DFT results

| Formula | Space group | Functional | Result | observed |
|---|---|---|---|---|
| monoclinic F3Li2MnO | #12 | r2SCAN+U | volume 10 A^3/atom | - |
| trigonal barium monoferrite | #157 | r2SCAN+U | volume 16 A^3/atom | BaFe2O4 (Cmc21): volume 15.40 Å³/atom (diffraction) |
| cubic barium hexaboride | #221 | DFT (PBE) | theoretical density 4.32 g/cm3; atomization energy per atom 6.06 eV/atom; DOS at E_F 0.02 per eV per atom | density 4.36 g/cm³ (cubic, 289 K) |
| Nb4RhP | I422 | DFT (r2SCAN) | ΔH_f -0.6 eV/atom | - |
| Ca2MgSnN | P4/mmm | r2SCAN+rVV10 | theoretical density 3.78 g/cm3; atomization energy per atom 3.76 eV/atom; DOS at E_F 0.35 per eV per atom | - |
| PbSe | I41/a | DFT (PBE) | volume 32 A^3/atom | PbSe (Fm-3m): volume 28.45 Å³/atom (120 K, diffraction) |
| cubic arsenic trioxide | #227 | DFT (PBE) | theoretical density 3.15 g/cm3; formation energy with respect to competing phases 9 meV/atom; atomization energy per atom 4.25 eV/atom | As2O3 (arsenolite, Fd-3m): cohesive energy 4.1007 eV per atom (0 K); As2O3 (phase not stated): density 3.865 g/cm³ (289 K, specific gravity 60/60 F) |
| monoclinic LaMgNaO6W | #12 | hybrid DFT (HSE06) | ΔH_f -2.7 eV/atom | - |